With r²SCAN+rVV10, we obtain for PbNb2Mo4S12 (Pnnm) a mean atomic volume of 21.2 Å³ per atom.
With hybrid DFT (HSE06), we obtain for Ti7Sn16TeO48 (Fmmm) a mean atomic volume of 11.6 Å³ per atom.
With DFT (r2SCAN), we obtain for ZrNiTe (P3̄m1, #164) a mean atomic volume of 23.5 Å³ per atom.
With DFT (r2SCAN), we obtain for SnZr₂Cr₂O₁₂ (Pbcn, #60) a mean atomic volume of 17.4 Å³ per atom.
With r²SCAN+rVV10, we obtain for AlCaNaH₂F₄ (P321, #150) a mean atomic volume of 12.4 Å³ per atom.
Calculations on AlTiO₆As (C2, #5) with hybrid DFT (HSE06) yield a mean atomic volume of 12.7 Å³ per atom.
Calculations on MgIn₂Se₄ (magnesium indium selenide) (I4̄, #82) with DFT (r2SCAN) yield a mean atomic volume of 28.8 Å³ per atom.
With DFT (r2SCAN), we obtain for Ga₃Ni₃Ge₂ (R3m, #160) a mean atomic volume of 14.2 Å³ per atom.
Calculations on Ca4LaRu2ICl (I4/mcm) with DFT (PBEsol) yield a mean atomic volume of 26.2 Å³ per atom.
Calculations on LaCo3Al3 (P4/nmm) with DFT (r2SCAN) yield a mean atomic volume of 15.4 Å³ per atom.
With hybrid DFT (HSE06), we obtain for V₁₅LaF₄₈ (R3̄, #148) a mean atomic volume of 13.9 Å³ per atom.
Calculations on Al₇Ta₄Pa₂ (R3̄m, #166) with DFT (r2SCAN) yield a mean atomic volume of 17.7 Å³ per atom.
Calculations on GeNF (P-3m1) with vdW-DF-cx yield a mean atomic volume of 13.3 Å³ per atom.
With r²SCAN+rVV10, we obtain for HgCu₂GeTe₂S₂ (Fmm2, #42) a mean atomic volume of 23.7 Å³ per atom.
With BEEF-vdW, we obtain for NaGaSi2O6 (Pbca) a mean atomic volume of 10.9 Å³ per atom. In experiments on NaGaSi2O6 (C2/c), the volume is 10.42 Å³/atom (235 K, diffraction).
Calculations on Zr₂₁Sc₁₅B₄C₃₆ (Cm, #8) with DFT (r2SCAN) yield a mean atomic volume of 12.8 Å³ per atom.
With DFT (r2SCAN), we obtain for Ta₄Zr₄N₁₁ (P1̄, #2) a mean atomic volume of 13.8 Å³ per atom.
Calculations on AlNa₃O₃ (C2/m, #12) with DFT (r2SCAN) yield a mean atomic volume of 12.9 Å³ per atom.
Calculations on Mg₁₄ScY (F4̄3m, #216) with DFT (r2SCAN) yield a mean atomic volume of 23.6 Å³ per atom.
With DFT (r2SCAN), we obtain for ZnBePN3 (Cc) a mean atomic volume of 9.0 Å³ per atom.
Calculations on ordered In₀.₂₅Ga₀.₇₅Te (R3m, #160) with r²SCAN+rVV10 yield a mean atomic volume of 31.7 Å³ per atom.
With r²SCAN+rVV10, we obtain for PdCs₂I₄ (P4/mmm, #123) a mean atomic volume of 49.0 Å³ per atom.
Calculations on Ti3Cr2Si3 (Cmcm) with DFT (r2SCAN) yield a mean atomic volume of 14.8 Å³ per atom.
With DFT (r2SCAN), we obtain for Ti₃Ge₂N₂ (P6₃/mmc, #194) a mean atomic volume of 12.6 Å³ per atom.
With r²SCAN+rVV10, we obtain for MgSc4In5Te10 (C2/m) a mean atomic volume of 29.7 Å³ per atom.
With DFT (r2SCAN), we obtain for NiCoSi (Pnma, #62) a mean atomic volume of 10.5 Å³ per atom.
With r²SCAN+rVV10, we obtain for Rb₂AsP₂ (Fmmm, #69) a mean atomic volume of 32.3 Å³ per atom.
Calculations on LiSr2(SO4)2(OH) (P31) with DFT (r2SCAN) yield a mean atomic volume of 12.8 Å³ per atom.
With DFT (r2SCAN), we obtain for CoFeGe₂ (P2₁, #4) a mean atomic volume of 12.5 Å³ per atom.
Calculations on wilhelmkleinite (ZnFe₂As₂O₁₀H₂) with r²SCAN+U yield a mean atomic volume of 11.1 Å³ per atom. Experimentally, it has a volume of 10.94 Å³/atom (diffraction).
With DFT (r2SCAN), we obtain for Pt₂Rh₅ (R3̄m, #166) a mean atomic volume of 14.2 Å³ per atom.
With DFT (r2SCAN), we obtain for Hf₂TlN₃ (P3̄m1, #164) a mean atomic volume of 14.4 Å³ per atom.